First-principles data

DFT-r2SCAN predicts that MgCd₂BeSe₄ in Pm (remark: without LO-TO splitting) has a highest zone-center phonon of 463 cm-1.
MS1 predicts that zinc-blende HgSe in F4̄3m (-2% (111) biaxial strain) has an energy relative to the unstrained cell of 6.364 meV/atom and a mean in-plane stress, positive in tension of -1.690 GPa.
PET-MAD-S 1.6 (machine-learned potential) gives Li4Be4AsP3 in Imm2 a formation energy of -0.6 eV/atom.
DFT-r2SCAN predicts that Sr₂Ca₄GeO₈ in I4/mmm has an electron effective mass of 0.41 m_e.
HSEsol predicts that Nb₂TaIr in P4₂/mmc has a calculated band gap of 0.0 eV.
HSEsol predicts that AgAl₄ in R3̄m (ε = +2% along [112̄0], all other strain components zero) has a calculated band gap of 0.0 eV.
B1WC predicts that AgC₂N₃ in Pnma (-2% [001] uniaxial strain) has a calculated band gap of 4.9 eV.
MS2 predicts that CdZn₄S₄Se in I4̄m2 (remark: doubtful: it includes the strain energy of another functional's geometry) has a formation energy of -0.7 eV/atom.
PET-OMAD-S+D3(BJ) (machine-learned potential) gives NOClF₄ in I4cm a lowest optical phonon at the zone centre (negative if imaginary) of -29.97 cm⁻¹.
AM05 gives Cu3Au-type Ni₃Sn a volume of 12 Å³/atom. When it is measured, the volume is 13.03 Å³/atom (diffraction).
DFT-r2SCAN gives ordered Sn₀.₂₅Si₀.₇₅ in P6̄m2 (+1% [0001] uniaxial strain) a lattice constant a of 4.018 Å, a lattice constant c of 13.51 Å, a density of 3.570 g/cm³, a mean distance to the nearest neighbour of 2.429 Å, a shortest distance from Sn to its first shell of neighbours of 2.533 Å and a longest distance from Sn to its first shell of neighbours of 2.624 Å.
PET-OMat-S (machine-learned potential) gives Pt₃Ni₂Ag in P4/mmm a lowest optical phonon at the zone centre (negative if imaginary) of 55.44 cm⁻¹.
MACE-MPA-0 (machine-learned potential) gives Z-phase TaCrN ((001) plane strained biaxially by +1.5%, remaining dimensions unchanged) an energy relative to the unstrained cell of 10.53 meV/atom and a mean in-plane stress, positive in tension of 9.658 GPa.
LMBJ gives RbBeP in P63/mmc an electron effective mass of 0.43 m_e.
DFT-PBEsol gives Cd₂OTe in Pnma (remark: without LO-TO splitting) a highest zone-center phonon of 452 cm-1.
HSE06+BSE predicts that Rb₄HClBr₂ in P2/m (-1% [001] uniaxial strain) has a binding energy of the lowest direct exciton of 1.398 eV, an energy of the lowest bright exciton of 3.322 eV and a refractive index at 589 nm with excitons of 1.844.
DFT (LDA) gives Pt₃STe₃Se₂ in R3 (remark: doubtful: it includes the strain energy of another functional's geometry) a formation energy of -0.4 eV/atom.
MACE-MPA-0+D3(BJ) (machine-learned potential) predicts that BaMgO₂ in P4/nmm has a formation energy of -2.8 eV/atom.
DFT-PBEsol predicts that Fe6TlGe in P4/mmm has a formation energy of 0.1 eV/atom.
rMS-RPBEl predicts that Mg₄Te₅O₃ in R3 (remark: doubtful: the cell and its end members may not have kept one structure) has an energy of mixing from MgO2 and MgTe2 in the Pa-3 structure of 88.93 meV/atom.
DFT-HSE06 predicts that chalcopyrite CdSnSb₂ has a volume of 35 Å³/atom.
rVV10 predicts that SnMoTe₄ in Cm has a volume of 30 Å³/atom.
optPBE-vdW gives Ca2MgAsSb in Cmc21 a calculated band gap of 1.1 eV.
rigid-ion Morse (force field) gives CaZn₃O₄ in R3̄m an elastic constant C44 of 96.55 GPa, a Poisson's ratio (Hill average) of 0.272, a longitudinal speed of sound in a polycrystal of 6.732 km/s, a transverse speed of sound in a polycrystal of 3.766 km/s and an elastic Debye temperature of 577.2 K.
DFT-HSE06 gives Ta₃Mo in P4/nmm a formation energy of -0.1 eV/atom.
DFT-r2SCAN gives Ag₈SF₆ in R3̄ a lowest optical phonon at the zone centre (negative if imaginary) of 26.80 cm⁻¹.
AM05 gives SrNbO3 in R-3c a formation energy of -2.9 eV/atom.
SCAN+rVV10 gives RaSrSeTe in R3m a calculated band gap of 2.1 eV.
PET-MAD-S 1.6 (machine-learned potential) predicts that Hf₂Ta₂CN₃ in Pmmm has a formation energy of -1.4 eV/atom.
DFT-HSE06 gives SbTe5 in P2/m (+1% biaxial strain in the (001) plane) an energy relative to the unstrained cell of 0.754 meV/atom and a mean in-plane stress, positive in tension of 0.374 GPa.
DFT-r2SCAN gives Zr₂Pt₂GaSb in I4̄2d (+0.8% [110] uniaxial strain) (remark: without LO-TO splitting) a highest zone-center phonon of 234 cm-1.
DFT-PBEsol gives CaAg₂SiSe₃S in P1 (remark: doubtful: it relaxed to a cell whose proportions differ from the given one's by over 8%) a formation energy of -0.7 eV/atom.